compound	space group	system	functional	remark	result	measured
Sb4GaNAs4	No. 82	-	LAK	doubtful: it includes the strain energy of another functional's geometry	formation energy per atom 0.3 eV/atom	-
CsCl-type MnZn	-	-	DFT-HSE06	-	calculated energy gap 0.0 eV	-
cubic Laves phase Co2Zr	-	-0.8% uniaxial strain along [001]	HISS	-	electronic DOS in a window of about ±0.2 eV centered on the Fermi energy 0.635 states/eV per atom	-
LiSr2O6I	R-3	-	DFT-PBEsol	-	calculated minimum direct band gap 2.665 eV	-
GaYH6	No. 166	-	DFT-HSE06	without LO-TO splitting	highest Γ-point phonon frequency 1646 1/cm	-
AlInSc2N4	No. 65	-	TM	doubtful	effective mass of electrons 0.30 m_e	-
Heusler SnPd2Sc	-	-	DFT-r2SCAN	-	mean atomic volume 17 Å³/atom	volume = 17.19 Å³/atom (diffraction)
GaAu2Y2	No. 65	-	DFT-r2SCAN	-	cell parameter a 4.468 Å; b-axis lattice constant 14.07 Å; unit-cell edge length c 3.529 Å; ρ 9.601 g/cc; mean NN distance 2.811 Å	-
Ga5As4Sb	I-4m2	-	DFT-r2SCAN	-	mean atomic volume 24 Å³/atom	-
SrB2PtO6	No. 148	-	HLE16	-	calculated energy gap 2.2 eV	-
Ag2ZnVTe4	I-4	-	AM05	-	magnetization M 0.1 Bohr magnetons per atom	-
Ge5SiN8	No. 216	-0.75% biaxial strain in the (111) plane	DFT-PBEsol	-	E_strained − E_unstrained 2.157 meV/atom; avg. in-plane stress (+ = tension) -4.835 GPa	-